## hexagonal CaCdSn (space group #189)
r2SCAN meta-GGA results
volumetric mass density: 5.67 g/cm3
energy above the lowest-energy combination of other phases: 14 meV/atom
cohesive energy of the solid: 2.72 eV per atom
N(E_F): 0.11 per eV per atom

## trigonal Ca4La2SiTe5 (space group #164)
r²SCAN+rVV10 results
volumetric mass density: 4.75 g/cm3
energy above the lowest-energy combination of other phases: 13 meV/atom
cohesive energy of the solid: 4.62 eV per atom

## orthorhombic K2Fe2O(AsO4)2 (space group #62)
r²SCAN+U results
volumetric mass density: 3.63 g/cm3
energy above the lowest-energy combination of other phases: -15 meV/atom

## trigonal Ba5Mo2Tc2O15 (space group #164)
r²SCAN+U results
volumetric mass density: 6.64 g/cm3

## SmCd2Ga2 (space group I4/mmm)
the Hubbard-I limit (on PBEsol, with multiplets scaled to measurement) results
unoccupied 4f level position (E_F = 0): 0.63 eV
lanthanide valence in the Hubbard-I approximation: 3

## CaPdSn (space group Pnma)
DFT (PBE) results
volume: 23.1 Å³/atom

## Ce2AlGe2 (space group P4/mbm)
r2SCAN meta-GGA results
E_f: -0.73 eV per atom

## triclinic Lu2NbO5(OH) (space group #1), nonmagnetic calculation
r2SCAN meta-GGA results
E_f: -3.16 eV per atom

## monoclinic MgReO4 (space group #13)
r2SCAN meta-GGA results
E_f: -2.15 eV per atom

## monoclinic Li7CuO3(O2)4 (space group #8)
DFT (PBE) results
max. atomic moment: 0.39 μ_B
saturation magnetization: 0.19 T
absolute value of the spin polarization at E_F: 58 %
lowest energy among non-FM spin configurations, referenced to FM: 0.0 meV per magnetic atom

## KBOS (space group Ima2)
HSE06 hybrid DFT results
calculated E_g (direct): 4.20 eV

## KTl2GaF6 (space group R-3)
DFT (PBEsol) results
volume: 17.0 Å³/atom